First-principles data

We ran r2SCAN meta-GGA on neodymium hexaboride (NdB6) (Pm-3m, cubic) and found that its mean atomic volume is 10 Å³/atom. Measurements on it find a volume of 10.05 Å³/atom (diffraction).
When InPt12Mn3 (Im-3m, cubic) is calculated with r2SCAN meta-GGA, the mass per unit volume is 17.81 g/cc, the energy above the lowest-energy combination of other phases is 7 meV per atom, the atomization energy per atom is 5.50 eV/atom and the N(E_F) is 0.76 per eV per atom.
We ran r2SCAN meta-GGA on the (201) InTi surface (P4/mmm, tetragonal) and found that its workfunction is 3.9 eV.
When the (01-11) BaLi2Te2 surface (P-3m1, trigonal) is calculated with r2SCAN meta-GGA, the surface energy is 0.2 J m-2.
When ordered W0.875Mo0.125 (P4/mmm, tetragonal) is calculated with r2SCAN meta-GGA, the net spin moment is 0.0 Bohr magnetons per atom.
When the (118) CdPt7Ge2 surface (I4/mmm, tetragonal) is calculated with r2SCAN meta-GGA, the surface energy is 1.4 J m-2.
When Y3Si6N11 (P4bm, tetragonal) is calculated with an optimally tuned hybrid (PBE-based, with a spin-orbit correction), the computed energy difference ΔE_g between the smallest direct and fundamental band gaps using the optimally tuned (OT) hybrid is 0.02 eV.
We ran r2SCAN meta-GGA on Pd5Pt5In2 (C2/m) and found that its B_0 is 202 GPa.
When Zr3Ni2Ge3 (Cmcm) is calculated with r2SCAN meta-GGA, the modulus of elasticity in shear is 86 GPa and the tensile modulus is 219 GPa.
We ran r²SCAN+U on barium nickel tantalate (Ba3NiTa2O9) (P-3m1, trigonal) and found that its maximum local magnetic moment is 1.74 Bohr magnetons, its saturation magnetization is 0.00 T and its energy gain of the FM state over the most stable alternative spin configuration is -1 meV per magnetic atom.
When HfTiO4 (P21212) is calculated with HSE06 hybrid DFT, the mean atomic volume is 11 Å³/atom.
When beta-Y2Si2O7 (C2/m) is calculated with HSE06 hybrid DFT, the computed smallest direct band-gap energy E_g,dir is 6.59 eV.
When Ba8Sr8ZrTi15O48 (Imm2) is calculated with r²SCANh, the net spin moment is 0.0 Bohr magnetons per atom.
When the (0001) Zr3N surface (P63/mmc, hexagonal) is calculated with r2SCAN meta-GGA, the surface energy is 1.9 J m-2.
We ran r2SCAN meta-GGA on the (001) Ni12Fe3Ge surface (P4/mmm, tetragonal) and found that its surface energy is 2.1 J m-2.
When Mg2GaAsN4 (Pmn21) is calculated with a calculation of effective masses (r²SCAN on HSE06's structure, without spin-orbit coupling) (remark: or more), the highest hole effective mass in any crystal direction is 50 m_0.
We ran DD-RSH-CAM with spin-orbit coupling on Al2SiTe (I-42d) and found that its offset of the lowest direct gap above the band gap calculated with DD-RSH-CAM is 0.00 eV.
We ran HSE06 hybrid DFT on In16As15N (I-43m, cubic) and found that its computed energy gap is 0.2 eV.
When Al8FeBe7Si8N24 (P1, triclinic) is calculated with r2SCAN meta-GGA, the modulus of elasticity in shear is 145 GPa and the tensile modulus is 357 GPa.
We ran r2SCAN meta-GGA on Pd5KAs3 (Cmcm, orthorhombic) and found that its mean atomic volume is 19 Å³/atom.
When Y2Ge3 (P-1, triclinic) is calculated with r2SCAN meta-GGA, the net spin moment is 0.0 Bohr magnetons per atom.
When WZrO4 (P-1, triclinic) is calculated with r²SCAN+rVV10, the mass per unit volume is 8.13 g/cc, the energy above the lowest-energy combination of other phases is 114 meV per atom and the atomization energy per atom is 7.16 eV/atom.
We ran r²SCAN+rVV10 on BaBr4 (P-1, triclinic) and found that its net spin moment is 0.0 Bohr magnetons per atom.
When the (131) NiTmGe3 surface (Cmmm, orthorhombic) (without spin polarization) is calculated with r2SCAN meta-GGA, the surface energy is 1.1 J m-2.
We ran r2SCAN meta-GGA on BaPb4Zr5O15 (Cm) and found that its B_0 is 134 GPa.
When Ga4Np (Imma, orthorhombic) is calculated with r2SCAN meta-GGA, the B_0 is 78 GPa.
We ran r2SCAN meta-GGA on K6Zn4O8 (P-1, triclinic) and found that its mass per unit volume is 3.15 g/cc, its energy above the lowest-energy combination of other phases is 84 meV per atom and its atomization energy per atom is 3.26 eV/atom.
We ran r2SCAN meta-GGA on Sr10Bi4O3 (I4/mmm) and found that its computed energy gap is 0.0 eV.
We ran HSE06 hybrid DFT on PbSb2O6-type SrSb2O6 (P-31m) and found that its computed smallest direct band-gap energy E_g,dir is 5.02 eV and its computed SOC-corrected band gap is 4.80 eV. Experiment gives it a band gap of 5.0 eV (powder, optical).
When Ti6Ga2O (P-3m1) is calculated with r2SCAN meta-GGA, the surface energy γ of the lowest-energy face in its most stable termination is 1.70 J m-2 and the work function of the most stable termination of the lowest-energy surface is 4.40 eV.
We ran r2SCAN meta-GGA on HfCrSi (Pnma) and found that its surface energy γ of the lowest-energy face in its most stable termination is 2.14 J m-2 and its work function of the most stable termination of the lowest-energy surface is 4.71 eV.
When WCa2O5 (P21/c, monoclinic) is calculated with r²SCAN+U, the mass per unit volume is 5.55 g/cc and the energy above the lowest-energy combination of other phases is 39 meV per atom.